Calculated properties

SG4 predicts that trigonal Ni₂PtCu₄Al₃ (space group P3m1, trigonal) (at 16 GPa) has a mean atomic volume of 12 A^3/atom.

r²SCAN+D3(BJ) predicts that monoclinic HfZr₂NbTe₈ (space group P2/m, monoclinic) has a mean atomic volume of 30 A^3/atom.

r²SCAN gives monoclinic ordered Mo₀.₂₅W₀.₇₅Rh₂ (space group Cm, monoclinic) (Cm order) a mean atomic volume of 14 A^3/atom.

HSE06 gives tetragonal Mg₃LaSc₂ (space group P4/mmm, tetragonal) a mean atomic volume of 26 A^3/atom.

PBEsol gives trigonal Ca₃Cu₂Zn₂P₄ (space group P3̄m1, trigonal) a mean atomic volume of 18 A^3/atom. As measured, Ca3Cu2Zn2P4 (P-3m1) has a volume of 18.71 Å³/atom (diffraction).

PBEsol gives Sc4Bi3Se (space group Cmmm) a mean atomic volume of 25 A^3/atom.

PBEsol predicts that CdIn4Sb4Se (space group R3m) has a mean atomic volume of 33 A^3/atom.

PET-MAD-S 1.6 (machine-learned potential) predicts that tetragonal Nb₂Au₃ (space group I4/mmm, tetragonal) has a mean atomic volume of 17 A^3/atom.